First-principles data

We ran r²SCAN+rVV10 on FeZr6Br12(02-21) surface in R-3 and found that its work function is 3.6 eV.
We ran r²SCAN on InAlN2 in Pna21 and found that its volume is 13 Å³/atom.
We ran r²SCAN+U on Eu2Mo3O12 in C2/c and found that its calculated least direct gap is 0.62 eV and its calculated band gap with spin-orbit coupling is 0.61 eV.
We ran r²SCAN on lithium sulphate (Li2SO4) in Fd-3m and found that its volume is 9 Å³/atom. As measured, Li2SO4 (P21/c) has a volume of 11.70 Å³/atom (diffraction).
We ran r²SCAN on Hf2N2Te in Immm and found that its energy of formation is -1.7 eV/atom.
When FeNi2Zn in Pmma is calculated with r²SCAN, the density is 8.59 g/cm³, the energy above competing phases is 50 meV/atom, the cohesive energy is 3.99 eV/atom and the states at Fermi level is 0.48 per eV per atom.
When the (10-10) surface of WCo in P63/mmc is calculated with RPBE, the adsorption energy of H by RPBE is -0.89 eV.
When fergusonite samarium niobate(010) surface is calculated with the study of adsorption in HSE06+D4 (starting from r²SCAN's structures), the adsorption energy of OH by HSE06+D4 is 2.15 eV.
We ran r²SCAN on Zn2Ti5N4 in P-3m1 and found that its energy of formation is -1.5 eV/atom.
We ran r²SCAN on Sm5Ag11In4 in I4/m and found that its bulk modulus is 81 GPa.
We ran r²SCAN on Sr3VO4N in P21/c and found that its net moment is 0.0 μB/atom.
When CeCmO4 in P4/mmm (element: O) is calculated with r²SCAN, the energy of a vacancy of O in a face is 0.60 eV.
When ZnAs2O4 in P21/c is calculated with r²SCAN, the volume is 15 Å³/atom. When it is measured, the volume is 14.33 Å³/atom (diffraction).
We ran r²SCAN on TiCuSi in P4/nmm and found that its shear modulus is 91 GPa and its Young's modulus is 228 GPa.
We ran r²SCAN+rVV10 on the (21-30) surface of Cd4(BH4)I7 in P3m1 and found that its surface energy is 0.2 J/m2.
We ran r²SCAN+U on Sr2FeScO5 in P21/c and found that its bulk modulus is 81 GPa.